First-principles data

At the vdW-DF3-opt2 level, LiZrPtIn in F-43m, #216 (+2% biaxial strain in the (001) plane, other dimensions held) shows an E(ε) − E(0) of 10.99 meV atom⁻¹ and a direction-averaged in-plane stress σip (positive for tension) of 4.990 GPa.
According to hybrid DFT (HSE06), TiNbMoZn in P4mm, #99 has a computed band gap of 0.00 eV.
At the DFT (r2SCAN) level, La2SbO2 in I4/mmm, #139 shows a formation energy of -2.95 eV/atom.
According to HSE12s, monoclinic barium bismuthate in C2/m, #12 (+2% biaxial strain in the (001) plane) has a computed band gap of 1.01 eV.
According to MS2, Ir2Al3 in I4/mmm, #139 has a DOS within ~0.2 eV of EF of 0.556 states/eV per atom.
At the hybrid DFT (HSE06) level, ZnAlAsS in R3m (-2.4% biaxial strain in the (0001) plane) shows a computed minimum direct energy gap of 2.263 eV.
At the DFT (r2SCAN) level, SnSe3 in P4/mmm, #123 (remark: doubtful) shows a lowest optical-branch frequency at the BZ center (negative for an imaginary mode) of 50.72 cm^-1.
According to PET-OMat-S (machine-learned potential), CsMgBeCl5 in P1 has a formation energy of -1.92 eV/atom.
According to DFT (r2SCAN), La3Ni2Au2 in C2/m has a DOS within ~0.4 eV of EF of 0.722 states/eV per atom.
According to PET-OMat-S+D3(BJ) (machine-learned potential), MgVI3Br in C2/m, #12 has a K0 of 20 GPa.
At the DFT (PBEsol) level, ferroelectric orthorhombic hafnium oxide shows an average volume per atom of 11.0 Å3/atom. Measurements on HfO2 (P21/c) find a volume of 11.53 Å³/atom (diffraction).
According to DFT (PBEsol), KAu2 in Imma, #74 has a formation energy of -0.12 eV/atom.
At the DFT (PBEsol) level, magnesium boron nitride (Mg3BN3) in P4/mmm, #123 (-3% biaxial strain in the (001) plane) shows a lowest optical-branch frequency at the BZ center (negative for an imaginary mode) of 143.9 cm^-1, an isotropic average of the lattice thermal conductivity tensor at 300 K of 24.93 W m⁻¹ K⁻¹, a phonon thermal conductivity κph in the plane normal to c at 300 K of 29.62 W m⁻¹ K⁻¹ and an isotropic average of the lattice thermal conductivity tensor at 300 K in the absence of isotopic disorder of 25.80 W m⁻¹ K⁻¹.
At the vdW-DF2 level, delta-AuSn shows an average volume per atom of 27.5 Å3/atom. As measured, it has a volume of 22.35 Å³/atom (diffraction).
At the DFT (PBEsol) level, Cu4SnSiS6 in Cm, #8 shows an average volume per atom of 18.3 Å3/atom.
At the DFT (PBEsol) level, PbB2HfS6 in R-3 shows a me* of 0.38 m0.
At the HISS+SOC level, Au2CuSn in P4/mmm shows an average volume per atom of 17.3 Å3/atom.
According to DFT (PBEsol), Mg2HgZn2Se5 in I-4m2, #119 (at 0.5 GPa) (remark: without LO-TO splitting) has a top zone-centre optical mode of 331 cm^-1.
At the DFT (r2SCAN) level, strontium zinc oxide (SrZnO2) in R-3m, #166 (-1% biaxial strain in the (10-10) plane) shows a low-frequency dielectric constant of 6.4.
According to PET-OMat-S (machine-learned potential), Hf2NbSn in P4/mmm, #123 (remark: without LO-TO splitting) has a top zone-centre optical mode of 188 cm^-1.
At the EAM (force field) level, CoCuAl5 in Cm (remark: without LO-TO splitting) shows a top zone-centre optical mode of 309 cm^-1.
According to GAM, WPt2 in I4/mmm has a Drude plasma energy ħω_p averaged over directions of 2.223 eV, an in-plane Drude plasma frequency of 2.363 eV, a c-axis Drude plasma frequency of 1.911 eV, a ρ0λ averaged over transport directions of 30.98 10⁻¹⁶ Ω m², a basal-plane ρλ of 29.39 10⁻¹⁶ Ω m² and an out-of-plane (c-axis) ρλ product of 34.72 10⁻¹⁶ Ω m².
According to DFT (r2SCAN), Bi5SbWO12 in P1, #1 (+1.5% biaxial strain in the (010) plane) has an E(ε) − E(0) of 2.256 meV atom⁻¹ and a direction-averaged in-plane stress σip (positive for tension) of 1.515 GPa.
At the DFT (LDA) level, In2Al2PSb3 in Pmm2 shows an average volume per atom of 28.5 Å3/atom.
According to DFT (PBEsol), IrCuZnSn in I-4m2, #119 has a Debye characteristic temperature from elastic data of 300.6 K.
At the DFT (PBEsol) level, LaY3Pd4O10 in Pm, #6 shows a formation energy of -2.25 eV/atom.
According to DFT (r2SCAN), SrCa3S4 in P4/mmm, #123 has a hole effective mass mh* harmonically averaged over directions of 0.534 m0.
According to DFT (PBEsol), MgCd3Te4 in I-42m, #121 has a computed band gap of 1.07 eV.
According to DFT (LDA), Ca4MgAg in P4/mmm has an average volume per atom of 29.5 Å3/atom.
At the DFT (r2SCAN) level, TaNbW4Mo2 in P-4m2, #115 shows an average volume per atom of 16.2 Å3/atom.
At the DFT (PBEsol) level, ZnAl4As4S in R3m, #160 (+2.4% biaxial strain in the (0001) plane) shows a lowest optical-branch frequency at the BZ center (negative for an imaginary mode) of 50.44 cm^-1.
At the DFT (r2SCAN) level, RuCo4Al5 in P4/mmm shows a bulk resistivity at room temperature of 7.1 micro-ohm cm.